Calculated properties

| Formula | Symmetry | System | Method | Remark | Result | expt. |
|---|---|---|---|---|---|---|
| Au3Ca2In2Pd | P3m1 | -1% equibiaxial strain in (0001) | MACE-MPA-0 (machine-learned potential) | - | volume 22.3 A^3/atom | - |
| Al2Fe3Ti | P4/mmm | - | EAM (force field) | - | VRH shear modulus G 35.60 GPa; VRH Young's modulus 93.94 GPa; stiffness matrix element C11 121.2 GPa; stiffness matrix element C12 78.05 GPa; stiffness matrix element C13 78.51 GPa; stiffness matrix element C33 87.25 GPa | - |
| Ag2Cu7 | P-31m | - | SevenNet-l3i5 (machine-learned potential) | - | lowest optical-branch frequency at the BZ center (negative for an imaginary mode) 63.13 cm⁻¹ | - |
| O5Ta2 | Pbam | - | DFT-r2SCAN | - | d_max from O to its first coordination shell 2.048 angstrom | - |
| Cu2ZnI4 | Fmm2 | - | MACE-MPA-0+D3(BJ) (machine-learned potential) | - | stiffness matrix element C44 16.93 GPa; ω_max(Γ) of the simulation cell 171.4 cm⁻¹; Poisson's ratio ν_H in the Hill approximation 0.295; polycrystalline longitudinal elastic wave velocity v_l 2.722 km s⁻¹; aggregate shear-wave velocity V_S 1.466 km s⁻¹; Debye temperature (elastic) 156.6 K | - |
| FeNi | P4/nmm | - | DFT-PBEsol | - | magnetization M 1.46 Bohr magnetons per atom | Fe0.5Ni0.5 (alloy, Fm-3m): saturation moment per atom = 1.69 μB (experimental value quoted from Swartzendruber et al.) |
| Br4Cs2I2Nb | I4/mmm | - | PET-OMat-S (machine-learned potential) | - | volume 41.6 A^3/atom | - |
| Sn2VSSe5 | P3m1 | - | rev-vdW-DF2 | - | density of states within about 0.2 eV of the Fermi energy 0.474 states/eV per atom; near-E_F spin polarization 73.16 %; largest local magnetic moment (spin contribution) 1.417 μB | - |
| O6OsPb2Zn | I4/m | - | WC | - | density of states within about 0.2 eV of the Fermi energy 0.491 states/eV per atom; near-E_F spin polarization 36.00 %; largest local magnetic moment (spin contribution) 0.854 μB | - |
| FeGaTi2 | F-43m | same cell size and shape as Mn2FeGa | mBEEF | doubtful | magnetization M 0.25 Bohr magnetons per atom | - |
| NiO6Sr2Ta | Fm-3m | FM ordering | MS-PBEl | - | heat of formation -2.43 eV per atom | - |
| MoCr4In | F-43m | - | DFT-r2SCAN | - | density of states within about 0.2 eV of the Fermi energy 0.591 states/eV per atom; VRH shear modulus G 99.80 GPa; VRH Young's modulus 261.5 GPa; stiffness matrix element C11 346.7 GPa; stiffness matrix element C12 170.8 GPa; stiffness matrix element C44 108.6 GPa | - |
| CTe2 | Pbcn | - | HSE06+D3 | - | calculated band gap E_g 1.59 eV | - |
| InSH | P-6m2 | - | PET-OMAD-S (machine-learned potential) | - | stiffness matrix element C11 91.59 GPa; stiffness matrix element C12 117.4 GPa; stiffness matrix element C13 61.51 GPa; stiffness matrix element C33 163.0 GPa; stiffness matrix element C44 -3.62 GPa | - |
| Au2V | P6/mmm | - | DFT-PBEsol | not the ground state; doubtful | volume 16.1 A^3/atom | Au2V (Cmcm): volume = 15.93 Å³/atom (diffraction) |
| Mg4S2I3Br | Cm | on the lattice of Mg4Se2I3Br | r²SCAN+D3(BJ) | doubtful | conduction-band effective mass 0.46 m0 | - |
| CLu4SSe | Imma | - | WC | doubtful: it includes the strain energy of another functional's geometry | heat of formation -1.21 eV per atom | - |
| AgGe2Ti | P4/nmm | - | BEEF-vdW | - | density of states within about 0.2 eV of the Fermi energy 0.521 states/eV per atom | - |
| Mn6IrCo | P4/mmm | - | DFT-r2SCAN | - | heat of formation 0.38 eV per atom | - |
| Au2Hf | I4/mmm | - | PET-OMat-S (machine-learned potential) | - | heat of formation -0.61 eV per atom | - |
| Ba2MgO6W | I4/mmm | - | PBEsol0 | - | calculated band gap E_g 4.94 eV | - |
| Mn2FePtNi2 | P4mm | - | DFT-PBEsol | - | density of states within about 0.2 eV of the Fermi energy 0.744 states/eV per atom; near-E_F spin polarization -42.88 %; largest local magnetic moment (spin contribution) 3.478 μB; orbital contribution to the magnetic moment of the most magnetic element 0.016 μB | - |
| Mo8NbW2 | C2/m | +1.2% equibiaxial strain in (001) | DFT-PBEsol | - | calculated band gap E_g 0.00 eV | - |
| V2Cu | P-3m1 | - | MS2 | - | density of states within about 0.2 eV of the Fermi energy 1.189 states/eV per atom | - |